Task: estimate the PBEsol result for Sn6Ge2Te3Se5 (I4/mmm).
Answer: volume 27 Å³/atom

In experiments on BaRuO3 (R-3m), the volume is 13.78 Å³/atom (diffraction).
Task: estimate the r2SCAN result for 4H-BaRuO3 (P63/mmc).
Answer: volume 13 Å³/atom

Task: estimate the r2SCAN+SOC result for Sc6Te4S (C2/m).
Answer: volume 25 Å³/atom

Task: estimate the r2SCAN result for Sc3O (P6322).
Answer: volume 18 Å³/atom

Measurements on RbCaH3 (Pm-3m) find a volume of 18.80 Å³/atom (diffraction).
Task: estimate the LDA result for perovskite RbCaH3.
Answer: volume 17 Å³/atom

Q: What does r2SCAN give for Ba2PdPH (P21/m)?
A: The volume is 26 Å³/atom.

Q: What does r2SCAN give for CoPtNi2SiGe (Imm2)?
A: The volume is 12 Å³/atom.

Task: estimate the PBEsol result for Mg4Rh2Ag3 (P-3m1).
Answer: volume 16 Å³/atom

Task: estimate the MACE-MPA-0 (machine-learned potential) result for AlNb2W5 (Pm).
Answer: volume 16 Å³/atom

When MgBe2N2 (P-3m1) is measured, the volume is 7.70 Å³/atom (diffraction).
Task: estimate the HSE06 result for MgBe2N2 (P-3m1).
Answer: volume 8 Å³/atom

Q: What does HSEsol+SOC give for Mg2CdY3Au2Ag (Amm2)?
A: The volume is 22 Å³/atom.

Task: estimate the PET-OMat-S (machine-learned potential) result for Cu4Ni2SiGeO10 (Cm).
Answer: volume 12 Å³/atom

Task: estimate the PBEsol result for Nb3WMo6 (P21/m).
Answer: volume 16 Å³/atom

Task: estimate the PBEsol result for Hf2MnIr2NiAl2 (P-4m2).
Answer: volume 15 Å³/atom

Q: What does HSE06 give for Li2BaP2 (Fmmm)?
A: The volume is 20 Å³/atom.

When TiCo3 (Pm-3m) is measured, the volume is 11.80 Å³/atom (diffraction).
Q: What does PET-OMat-S (machine-learned potential) give for TiCo3 (R-3m)?
A: The volume is 11 Å³/atom.